Simulation summary

* C34H24Te2 (C2/c): HSE06+D3(BJ) (remark: without LO-TO splitting) top optical phonon 3229 cm⁻¹
* lead cadmium tin telluride (Pb2CdSnTe4) (R3m), -1.5% uniaxial strain along [0001], other dimensions held: r2SCAN meta-GGA energy relative to the unstrained cell 1.611 meV/atom, uniaxial stress, positive in tension -0.988 GPa
* Cd5BeS3Se3 (P3m1): r2SCAN meta-GGA hole mass (harmonic mean over directions) 0.419 m_e
* cesium magnesium silicide (Cs2MgSi) (Cmcm): DFT (PBEsol) hole mass (harmonic mean over directions) 0.622 m_e, shear modulus (Hill average) 5.77 GPa, Young's modulus (Hill average) 15.12 GPa, Poisson's ratio (Hill average) 0.310, longitudinal speed of sound in a polycrystal 2.525 km/s
* barium strontium aluminum fluoride (BaSrAl2F10) (Imm2): DFT (PBEsol) (remark: doubtful: it relaxed to a cell whose proportions differ from the given one's by over 8%) hole mass (harmonic mean over directions) 7.242 m_e
* CO (Pnma), at 0.5 GPa: HSE06+D3 theoretical band gap 7.29 eV
* PtCoO2 (R-3m): optB86b-vdW theoretical band gap 0.00 eV [experiment: band gap = 0 eV (delafossite 3R, metallic, no gap)]
* Sc3HfCo4 intermetallic (Pmmm), spins alternating (100) planes: DFT (PBEsol) net moment 0.00 μB per atom
* Be2Hg2Se3Te (Cm): r2SCAN meta-GGA (remark: doubtful: it includes the strain energy of another functional's geometry) energy of formation -0.38 eV per atom
* V4Si2CN (P-3m1): DFT (PBEsol) bulk modulus 221 GPa
* manganese oxide (MnO) (R-3m), -2.4% biaxial strain in the (0001) plane: r2SCAN meta-GGA volume 10.5 Å³ per atom [experiment: unstrained MnO (Fm-3m): volume = 11.02 Å³/atom (diffraction)]
* Y6As2SbBi3 (C2/m), -4.5% uniaxial strain along [100], other dimensions held: AM05 density of states within about 0.4 eV of the Fermi level 0.177 states/eV per atom
* SiSn (P-4m2): HSE06 hybrid DFT (remark: doubtful) theoretical band gap 0.22 eV
* vanadium nickel silicide (VNiSi) (Pnma), +2.4% uniaxial strain along [001]: MACE-MPA-0 (machine-learned potential) energy relative to the unstrained cell 4.139 meV/atom, uniaxial stress, positive in tension 4.599 GPa
* C2H6Zn (P21/c), at 6 GPa: PET-OMat-S+D3(BJ) (machine-learned potential) lowest optical phonon at the zone centre (negative if imaginary) 77.20 cm⁻¹
* KLiMnCl6 (P312): r2SCAN meta-GGA net moment 0.33 μB per atom
* BeP2 (P21/c), at 5 GPa: r2SCAN meta-GGA hole mass (harmonic mean over directions) 0.406 m_e
* Ca4Ni4Si3Ge (R3), +4.5% biaxial strain in the (0001) plane: HSE06 hybrid DFT density of states within about 0.4 eV of the Fermi level 0.270 states/eV per atom, energy relative to the unstrained cell 29.74 meV/atom, mean in-plane stress, positive in tension 5.058 GPa
* SrMg2Pd (Cmcm), on the lattice of SrMg2Cu: BEEF-vdW theoretical band gap 0.00 eV
* CoZn (P4/mmm): DFT (PBEsol) (remark: doubtful) net moment 0.56 μB per atom
* ZrNbMo2Cr4C4 (I4mm), at 2.5 GPa: MS1 density of states within about 0.4 eV of the Fermi level 0.587 states/eV per atom
* NiAgCu2 intermetallic (P2/m): optB86b-vdW density of states within about 0.2 eV of the Fermi level 0.517 states/eV per atom, mean Fermi velocity 5.017 10⁵ m/s
* Ba3CaTe2Se2 (Imm2): HSE06 hybrid DFT density 4.802 g/cm³, mean distance to the nearest neighbour 3.255 Å, lattice constant a 9.459 Å, lattice constant b 13.37 Å, lattice constant c 9.463 Å
* Mn2Ag2AsS6 (C2/m), spins ferromagnetic: DFT (PBEsol) net moment 0.29 μB per atom